Calculated properties

| Crystal | Symmetry | Case | lab value | Theory | Remark | Calculated band gap [eV] |
|---|---|---|---|---|---|---|
| InAlSeTe | P3m1 | sheet, 1 layer | - | PBE0@PBE | - | 3.35 |
| CsNa2BO3 | Pmmn | (100) surface, 5.9 Å film | - | DFT-PBE | - | 1.63 |
| LuN (lutetium mononitride) | - | (001) film, ca. 10 Å thick, outermost lutetium exchanged for lanthanum | - | DFT (LDA) | - | 0.00 |
| rhombohedral ordered Cs0.5Rb0.5F(11-20) surface | R-3m | 4.2 Å thick film | - | HSE06@PBE | - | 6.32 |
| tetragonal MoW2(001) surface | I4/mmm | 4.7 Å thick film | - | WC | - | 0.00 |
| CuPt-ordered Ga0.5Al0.5As | - | - | - | HSE06@PBE | - | 1.61 |
| orthorhombic ordered Hf0.5Zr0.5O2(010) surface | Pmmn | 3.6 Å thick film | - | HSE03 | - | 4.97 |
| trigonal Cd3SSeTe(11-20) surface | P3m1 | 4.3 Å thick film | - | DFT-PBE | - | 2.02 |
| orthorhombic CoFeMn2(010) surface | Immm | 3.9 Å thick film | - | DFT-PBEsol | doubtful | 0.00 |
| zinc-blende CdTe | F-43m | (110) surface, 11.7 Å film | bulk CdTe (sphalerite, F-43m): band gap 1.5 eV (at Γ) | HSE06@PBE | - | 1.90 |
| HgZnSeTe | R3m | - | - | PBE+D4 | - | 0.00 |
| hexagonal WS2 (tungsten disulphide) | P6_3/mmc | sheet, 1-layer | WS2 (P63/mmc): band gap 2.43 eV (film, 1 layer, UPS and inverse photoemission) | hybrid DFT (HSE06) | - | 2.45 |
| NbC (niobium monocarbide) | - | (001) film, ca. 9 Å thick, outermost niobium exchanged for chromium | - | DFT-PBE | - | 0.00 |
| trigonal MoSeTe | P-3m1 | - | - | HSE06@PBE | - | 0.89 |
| rhombohedral GaLaSe3 | R3c | - | - | DFT (r2SCAN) | - | 2.15 |
| MgZnGe2O6 | R3 | - | - | HSEsol | - | 4.50 |
| monoclinic Al5As2GaPSb3 | Pm | - | - | hybrid DFT (HSE06) | - | 1.25 |
| AuCu3-type Bi3La(111) surface | - | 8.7 Å thick film | - | vdW-DF2 | - | 0.00 |
| Fe2CoAg | Pmmm | - | - | DFT-PBE | - | 0.00 |
| Cu (copper) | - | (001) surface, 8.9 Å thick film | bulk Cu (Fm-3m): band gap 0 eV (a metal, no gap) | r²SCAN+rVV10 | - | 0.00 |
| monoclinic HfS3TeZr | Cm | sheet, 1-layer | - | DFT (LDA) | - | 0.00 |
| trigonal Mg4S2SeTe(11-20) surface | P3m1 | 6.3 Å thick film | - | hybrid DFT (HSE06) | - | 3.45 |
| monoclinic AlMo2N4W | Cm | - | - | DFT-PBE | - | 0.00 |
| Sn3Si | I-42d | (110) surface, 11.2 Å film | - | rev-vdW-DF2 | - | 0.00 |